DFT-PBEsol run on AgAsS2 [P-1] finished: volume = 21.6 Å³ per atom [experiment: AgAsS2 (R-3): volume 21.44 Å³/atom (diffraction)]
DFT-r2SCAN run on BeZr4Ta2Br12 [P-1], (010) surface (remark: on (010), nearest to Br and Ta) finished: barrier to splitting gaseous H2 in r2SCAN = 0.84 eV
DFT-r2SCAN run on Al3V3O8 [R3m], Vac_O (q = 0), under oxygen-rich conditions finished: defect formation energy = 6.00 eV
DFT-r2SCAN run on Rb2SnO2 [P212121] finished: volume = 24.5 Å³ per atom [experiment: volume 24.10 Å³/atom (diffraction)]
DFT-r2SCAN run on Al2VO4 [P4122], neutral V vacancy, V-rich finished: defect formation energy = 0.73 eV
DFT-r2SCAN run on AcRu2Ge2 [Pnma] finished: volume = 20.7 Å³ per atom
DFT-r2SCAN run on V2Tc [I4/mmm] finished: density = 8.25 g/cm³, energy above competing phases = -13 meV/atom, cohesive energy = 5.59 eV/atom, states at Fermi level = 0.43 per eV per atom
DFT-PBEsol run on YMgZr3N5 [C2/m] finished: volume = 12.1 Å³ per atom
HSEsol run on CuInTe2 [I-42d] finished: net moment = 0.00 μB per atom
r²SCAN+U run on CuB2O4 [I-4] finished: largest atomic moment = 0.73 μB, magnetisation = 0.00 T, lead of parallel spins over the best other order = -1 meV per magnetic atom
r²SCAN+rVV10 run on BeCO3 [R-3], (0001) face finished: ionization potential = 7.89 eV
DFT-r2SCAN run on Ir2GeSb [P21/m], (0 0 1) face finished: work function = 4.86 eV
DFT-r2SCAN run on Na18LiMg17RhBi17 [Pm], (0 0 1) face (remark: on the second side of (001), next to Rh) finished: barrier to splitting gaseous CH4 in r2SCAN = 0.51 eV, barrier to splitting adsorbed CH4 in r2SCAN = 0.63 eV, transition-state energy for splitting CH4 in r2SCAN = 0.51 eV, energy of CH4's fragments side by side in r2SCAN = -1.01 eV
r²SCAN0 run on KZn7Pd7TaF48 [P1] finished: calculated band gap = 5.08 eV
HSE06, as a correction to r²SCAN+rVV10 run on cubic CsK2Sb, (1 0 0) face finished: ionisation energy by HSE06 = 1.67 eV, electron affinity by HSE06 at the most stable face = -0.35 eV [experiment: CsK2Sb (Fm-3m): ionisation energy 1.93 eV (film, photoemission spectral response); CsK2Sb (cubic, Fm-3m): electron affinity 1.1 eV (p-type photocathode)]
DFT-r2SCAN run on LaBe3N3 [Pm-3n] finished: bulk modulus = 193 GPa
DFT-r2SCAN run on Hf2ZrTi2Os5Ir5Al5 [C2] finished: shear modulus = 141 GPa, Young's modulus = 355 GPa
r²SCAN, with faces that a learned potential relaxed and DFT didn't run on Si3N4 [C2/m] finished: formation energy of a 5 nm particle, from slabs that a learned potential relaxed and DFT didn't = -0.992 eV per atom
DFT-HSE06 run on Cs2Cu2ThS4 [Pnnm] finished: calculated least direct gap = 2.88 eV, calculated band gap with spin-orbit coupling = 2.86 eV, density = 4.48 g/cm³, energy above competing phases = 78 meV/atom
DFT-HSE06 run on 2H-MoSe2 [P63/mmc] finished: calculated band gap = 1.61 eV [experiment: band gap 1.1 eV (2H, bulk, indirect)]
DFT-HSE06 run on CeNb3O9 [Pmma] finished: calculated band gap = 1.48 eV
DFT-r2SCAN run on LaYO3 [R-3], (02-21) surface finished: surface energy = 0.87 J/m²
DFT-r2SCAN run on Pt3Pb3Bi4 [P4/m], (1 1 1) face finished: surface energy = 0.46 J/m²
r²SCAN+rVV10 run on In4GaAs5 [I-4], (120) surface finished: surface energy = 0.72 J/m²
DFT-r2SCAN run on ThSi [Pnma] finished: shear modulus = 38 GPa, Young's modulus = 101 GPa
HSE06+D3 run on Ba2Ca2Cu2Ga2O6SeS [Pmma] finished: energy of formation = -2.15 eV per atom
the study of a defect (r²SCAN, against HSE06's band edges) run on BaGaI3 [Pnma], interstitial H finished: defect's formation energy in mid-gap, under the growth that favours it = 0.91 eV
HSE06 fit to orders run on GeMoO4 [P21212], transition: Néel finished: Curie-Weiss temperature by the fit to orders in HSE06 = -492 K
DFT-r2SCAN run on Hf3PdSb7 [P21/m] finished: net moment = 0.00 μB per atom
DFT-HSE06 run on chalcopyrite InAlAs2 [I-42d] finished: calculated band gap = 1.64 eV
DFT-r2SCAN run on NiPt [P-3m1] finished: energy of formation = -0.11 eV per atom [experiment: NiPt (P4/mmm): formation enthalpy -19 kJ/mol (298 K, calorimetry)]
DFT-r2SCAN run on MoIrPt2 [C2/m] finished: bulk modulus = 306 GPa